We ran PBEsol on tetragonal Ga2GeS (space group I-42d) and found that its volume is 22 Å³/atom.

When TiNb2Ni3Cu3Al3 (space group Imm2) is calculated with r2SCAN, the volume is 13 Å³/atom.

When rhombohedral Zr2Ni3Ir (space group R-3m) is calculated with PBEsol, the volume is 14 Å³/atom.

We ran MACE-MPA-0 (machine-learned potential) on orthorhombic TiTaNi2AlSi3 (space group Pmm2) and found that its volume is 14 Å³/atom.

In the lab, CuS2C2O6F6 (P-1) shows a volume of 13.02 Å³/atom (diffraction). We ran rVV10 on CuS2C2O6F6 (space group P-1) and found that its volume is 13 Å³/atom.

We ran PET-OMat-S (machine-learned potential) on monoclinic LaCo (space group P2_1/m) and found that its volume is 23 Å³/atom.

We ran SevenNet-0 (machine-learned potential) on hexagonal Fe6SiGe2 (space group P-62m) and found that its volume is 12 Å³/atom.

We ran BEEF-vdW on orthorhombic Mg3La2YAg3 (space group Amm2) and found that its volume is 26 Å³/atom.

We ran r2SCAN on SrPdInGa3 (space group Cmcm) and found that its volume is 21 Å³/atom.

When tetragonal WS2O (space group P4/mmm) is calculated with vdW-DF-C09, the volume is 21 Å³/atom.

We ran r²SCAN+rVV10 on orthorhombic AuAsTe (space group Pca2_1) and found that its volume is 26 Å³/atom.

When monoclinic ordered CdS0.75Se0.25 (space group Cm) is calculated with Stillinger-Weber (force field), the volume is 26 Å³/atom.